DFT results

HSE06 run on SrHgO2 (R-3m, no. 166) finished: electronic part of the relative permittivity (εel) = 3.30, frequency of the lowest Γ-point optical mode = 94 cm-1, highest zone-centre vibrational frequency including the LO shift = 732 cm-1
r2SCAN run on Sc2PdAu (Fm-3m, no. 225) finished: calculated bandgap energy = 0.00 eV
r2SCAN run on YSb (P6_3/mmc, no. 194) finished: calculated bandgap energy = 0.00 eV
r²SCAN+rVV10 run on Na2HgSe2 (Ibam, no. 72) finished: ε(0) = 19.4
r2SCAN run on BaSi2B2O8 (P321, no. 150) finished: volume = 12.1 Å³ per atom; vs measured: BaSi2B2O8 (Pnma): volume = 11.57 Å³/atom (diffraction)
r2SCAN run on NiPd2Be3 (P4/mmm, no. 123) finished: volume = 10.3 Å³ per atom
isotropic Eliashberg theory in PBEsol run on LuYRh2 (Fm-3m, no. 225) finished: superconducting transition temperature from isotropic Eliashberg theory = 0.0 K
r2SCAN run on KC2N2I (C2/m, no. 12) finished: volume = 25.2 Å³ per atom